HISS run on cubic In1 La7 (space group Fm-3m), ε_[110] = +3%, uniaxial finished: cell volume per atom = 36.6 Å³ per atom
HSE06 run on tetragonal Al1 Cd1 In1 Te4 (space group I-4) finished: calculated energy band gap = 1.97 eV
r²SCAN run on YZnSn2 (space group P4/nmm), -1% biaxial strain in the (001) plane finished: calculated energy band gap = 0.00 eV
r²SCAN run on orthorhombic Mg1 Pt1 Sc1 (space group Cmcm), (001) in-plane biaxial strain of -1.5% finished: longest Pt bond length in the first coordination shell = 2.955 Å, strain perpendicular to the (001) plane = 1.519 %
PBEsol run on Mg4Rh3Ni (space group R-3m) finished: bulk modulus B = 120 GPa
HSE06 run on trigonal Al2 As3 In2 P1 (space group P3m1), (10-10) in-plane biaxial strain of +2.4% finished: cell parameter along the c axis = 13.88 Å, density ρ = 4.351 g/cm^3, average nearest-neighbor distance = 2.496 Å, shortest bond length from Al to its first coordination sphere = 2.408 Å, longest Al bond length in the first coordination shell = 2.535 Å, strain perpendicular to the (10-10) plane = -1.522 %
LDA run on rhombohedral O3 Ru1 Sb1 (space group R3c) finished: calculated energy band gap = 0.00 eV
PET-OMAD-S (machine-learned potential) run on orthorhombic Cu1 Ir1 Ta1 (space group Cmcm) finished: bulk modulus B = 241 GPa
r²SCAN run on rhombohedral Ag1 Cl6 Na2 Rh1 (space group R3) (remark: doubtful) finished: conduction-band effective mass = 4.31 m_0
PBEsol run on hexagonal Ge1 Mg4 Pd2 Sn1 (space group P-6m2) finished: cell volume per atom = 18.6 Å³ per atom
MEAM (force field) run on L12 Pt3Al, (110) in-plane biaxial strain of +1.6% finished: energy difference ΔE with respect to the unstrained lattice = 8.056 meV atom⁻¹, half-trace of the in-plane stress tensor (compression negative) = 5.510 GPa
r²SCAN run on MgSnF6 (space group Fm-3m), at 8 GPa finished: lowest zone-center optical phonon frequency (negative if imaginary) = -114.6 cm⁻¹, mean electronic dielectric constant ε∞ = 1.898, zero-frequency electronic refractive index (directional average) = 1.378, signed birefringence (nε − nω) = 0.000
MS-PBEl run on hexagonal Ag1 Ge1 Y1 (space group P63mc) finished: cell volume per atom = 21.0 Å³ per atom
HSE06 run on tetragonal Al5 Pt1 Ru4 (space group P4/mmm) finished: elastic stiffness c33 = 381.1 GPa, elastic stiffness c44 = 115.2 GPa, ν_VRH = 0.287, polycrystalline longitudinal sound velocity = 6.312 km/s, transverse wave speed cT in a polycrystalline solid = 3.447 km/s, Debye temperature from elastic constants = 482.8 K
LDA run on orthorhombic Ca1 Cu1 Zn1 (space group Imma) finished: average DOS within approximately ±0.2 eV of the Fermi level = 0.568 states/eV per atom
rSCAN run on PtAg3 (space group Pm-3m), +1% uniaxial strain along [001] finished: average DOS within approximately ±0.2 eV of the Fermi level = 0.293 states/eV per atom, average Fermi velocity = 9.786 10⁵ m/s, energy difference ΔE with respect to the unstrained lattice = 0.331 meV atom⁻¹, uniaxial stress (tension positive) = 0.756 GPa
r²SCAN run on tetragonal Ca2 Cd1 Te5 Zn2 (space group I-4m2) finished: directionally averaged hole effective mass (harmonic mean) = 0.536 m_0
PBEsol run on tetragonal Ag2 As2 Ba1 (space group P4/mmm) finished: ρ0λ along c = 8.460 10⁻¹⁶ Ω m²
r2SCAN+D3(BJ)-ATM run on Y2AlN3 (space group Immm), +0.8% biaxial strain in the (010) plane (remark: without LO-TO splitting) finished: ω_max(Γ) = 588 cm⁻¹
PBEsol+U run on rhombohedral Hg1 Te2 Zn1 (space group R3m) (remark: doubtful: the gap is so narrow that the bands may be crossed or inverted) finished: calculated lowest direct bandgap = 0.047 eV
HSE06 run on trigonal Cu1 Ni1 Pd1 Sn2 (space group P3m1) finished: bulk modulus B = 118 GPa
LDA run on tetragonal Hf1 Zn3 (space group P4/mmm) finished: cell volume per atom = 14.9 Å³ per atom
PET-OMat-S (machine-learned potential) run on tetragonal Ag3 Ga1 Sr1 (space group I4mm) finished: ΔEf = -0.26 eV per atom
PBEsol run on rutile WO2 (space group P42/mnm) finished: average DOS within approximately ±0.2 eV of the Fermi level = 0.249 states/eV per atom, polarization-averaged intraband plasma energy = 4.174 eV, intraband plasma energy for polarisation parallel to the basal plane = 3.382 eV, ωp ∥ c = 5.422 eV, (ρλ)_avg over directions = 16.54 10⁻¹⁶ Ω m², in-plane ρλ product = 19.62 10⁻¹⁶ Ω m²
TASK run on tetragonal Ca2 O8 Se1 W1 (space group I-4) finished: calculated energy band gap = 5.31 eV
r2SCAN+rVV10 run on 1T-HfSe2 (space group P-3m1), ε_[0001] = +1%, uniaxial finished: cell volume per atom = 25.5 Å³ per atom
r2SCAN+rVV10 run on monoclinic S3 Se1 Ti1 Zr1 (space group Cm) finished: a-axis lattice constant = 13.27 Å, length of lattice vector b = 3.584 Å, cell parameter along the c axis = 6.202 Å, density ρ = 3.989 g/cm^3, average nearest-neighbor distance = 2.481 Å, β angle of the conventional unit cell = 117.5 °
WC run on NiAs-type AlAs (space group P63/mmc) finished: average DOS within approximately ±0.2 eV of the Fermi level = 0.210 states/eV per atom, average Fermi velocity = 6.604 10⁵ m/s
LAK run on delafossite AgAlO2 (space group R-3m), +1% biaxial strain in the (0001) plane finished: cell volume per atom = 11.6 Å³ per atom [expt.: unstrained AgAlO2 (P63/mmc): volume 11.09 Å³/atom (diffraction)]
PBEsol run on tetragonal Au1 Zr7 (space group P4/mmm) finished: elastic stiffness c33 = 133.0 GPa, elastic stiffness c44 = 42.06 GPa, ν_VRH = 0.350, polycrystalline longitudinal sound velocity = 4.322 km/s, transverse wave speed cT in a polycrystalline solid = 2.076 km/s, Debye temperature from elastic constants = 251.8 K
HLE16 run on PdS6F2 (space group C2/m) finished: conduction-band effective mass = 1.35 m_0
LDA run on cubic C1 Li1 Sc1 (space group F-43m) finished: ΔEf = -0.32 eV per atom